Pa3Sb4 (#220) / DFT-r2SCAN (remark: the magnetic order is undecided) / highest magnetic moment on any atom 0.88 μB / spontaneous magnetization 0.18 T / unsigned degree of spin polarisation at EF 98 % / ferromagnetic stabilization energy relative to the lowest competing magnetic order 2 meV per magnetic atom
CuMnF5 (#2) / r²SCAN+U / highest magnetic moment on any atom 3.31 μB / spontaneous magnetization 0.00 T / ferromagnetic stabilization energy relative to the lowest competing magnetic order -25 meV per magnetic atom
TiCl2 (R-3m) / HSE06+D3 / highest magnetic moment on any atom 1.49 μB / spontaneous magnetization 0.00 T / ferromagnetic stabilization energy relative to the lowest competing magnetic order -54 meV per magnetic atom
FeF2·2H2O (#12) / r²SCAN+rVV10 / highest magnetic moment on any atom 3.44 μB / spontaneous magnetization 0.00 T / ferromagnetic stabilization energy relative to the lowest competing magnetic order -2 meV per magnetic atom
FeNi3B5 (#63) / DFT-r2SCAN / highest magnetic moment on any atom 2.34 μB / spontaneous magnetization 0.00 T / unsigned degree of spin polarisation at EF 0.0 % / ferromagnetic stabilization energy relative to the lowest competing magnetic order -24 meV per magnetic atom
CsFeHgAs (#129) / DFT-r2SCAN / highest magnetic moment on any atom 2.99 μB / spontaneous magnetization 0.00 T / unsigned degree of spin polarisation at EF 0.0 % / ferromagnetic stabilization energy relative to the lowest competing magnetic order -308 meV per magnetic atom
Be2AuCrO4 (R-3m) / r²SCAN+U / highest magnetic moment on any atom 2.38 μB / spontaneous magnetization 0.00 T / ferromagnetic stabilization energy relative to the lowest competing magnetic order -73 meV per magnetic atom
C15 GdPt2 / DFT-r2SCAN / highest magnetic moment on any atom 7.11 μB / spontaneous magnetization 1.47 T / unsigned degree of spin polarisation at EF 15 % / ferromagnetic stabilization energy relative to the lowest competing magnetic order 1 meV per magnetic atom; vs experiment: net moment 2.33 μB/atom (roughly, by magnetic measurements)
LiPdF3 (R-3) / r²SCAN+rVV10 / highest magnetic moment on any atom 1.41 μB / spontaneous magnetization 0.00 T / ferromagnetic stabilization energy relative to the lowest competing magnetic order -2 meV per magnetic atom
YbCuSi (#194) / DFT-r2SCAN / highest magnetic moment on any atom 0.38 μB / spontaneous magnetization 0.00 T / unsigned degree of spin polarisation at EF 0.0 % / ferromagnetic stabilization energy relative to the lowest competing magnetic order -2 meV per magnetic atom
Mn2Co6H (Fm-3m) / DFT-r2SCAN / highest magnetic moment on any atom 3.55 μB / spontaneous magnetization 2.15 T / unsigned degree of spin polarisation at EF 48 % / ferromagnetic stabilization energy relative to the lowest competing magnetic order 83 meV per magnetic atom
CoNi2ZnGe (R3m) / DFT-r2SCAN / highest magnetic moment on any atom 1.85 μB / spontaneous magnetization 0.38 T / unsigned degree of spin polarisation at EF 26 % / ferromagnetic stabilization energy relative to the lowest competing magnetic order 21 meV per magnetic atom
MnRu2O6 (#193) / r²SCAN+U / highest magnetic moment on any atom 4.15 μB / spontaneous magnetization 0.11 T
CoU2O6 (C2/c) / r²SCAN+U (remark: the magnetic order is undecided) / highest magnetic moment on any atom 2.56 μB / spontaneous magnetization 0.51 T / ferromagnetic stabilization energy relative to the lowest competing magnetic order 1 meV per magnetic atom
Na2NiF4 (#14) / r²SCAN+U / highest magnetic moment on any atom 1.73 μB / spontaneous magnetization 0.00 T / ferromagnetic stabilization energy relative to the lowest competing magnetic order -27.4 meV per magnetic atom
Gd4Sc2O9 (#12) / DFT-r2SCAN / highest magnetic moment on any atom 6.85 μB / spontaneous magnetization 0.00 T / ferromagnetic stabilization energy relative to the lowest competing magnetic order -3 meV per magnetic atom
VSBr (#164) / r²SCAN+rVV10 (remark: the magnetic order is undecided) / highest magnetic moment on any atom 1.75 μB / spontaneous magnetization 0.35 T / ferromagnetic stabilization energy relative to the lowest competing magnetic order 0.2 meV per magnetic atom
NiSe (#194) / DFT-r2SCAN / highest magnetic moment on any atom 1.18 μB / spontaneous magnetization 0.00 T / unsigned degree of spin polarisation at EF 0.0 %
LaYMg2Co4 (Pmm2) / DFT-r2SCAN / highest magnetic moment on any atom 1.86 μB / spontaneous magnetization 0.47 T / unsigned degree of spin polarisation at EF 9 % / ferromagnetic stabilization energy relative to the lowest competing magnetic order 3 meV per magnetic atom
FeMoO4F (C2/c) / PBE+U / highest magnetic moment on any atom 3.95 μB / spontaneous magnetization 0.00 T / ferromagnetic stabilization energy relative to the lowest competing magnetic order -83 meV per magnetic atom
CuF3 (#204) / DFT-r2SCAN / highest magnetic moment on any atom 1.11 μB / spontaneous magnetization 0.00 T / ferromagnetic stabilization energy relative to the lowest competing magnetic order -226 meV per magnetic atom
Ni3O4 (#139) / r²SCAN+U (remark: the magnetic order is undecided) / highest magnetic moment on any atom 1.55 μB / spontaneous magnetization 0.70 T / unsigned degree of spin polarisation at EF 100 % / ferromagnetic stabilization energy relative to the lowest competing magnetic order 2 meV per magnetic atom
CoAlVO5 (C2/c) / r²SCAN+U / highest magnetic moment on any atom 2.57 μB / spontaneous magnetization 0.00 T / ferromagnetic stabilization energy relative to the lowest competing magnetic order -4.7 meV per magnetic atom
GdIr (#221) / DFT-r2SCAN / highest magnetic moment on any atom 7.10 μB / spontaneous magnetization 1.95 T / unsigned degree of spin polarisation at EF 1 % / ferromagnetic stabilization energy relative to the lowest competing magnetic order 45 meV per magnetic atom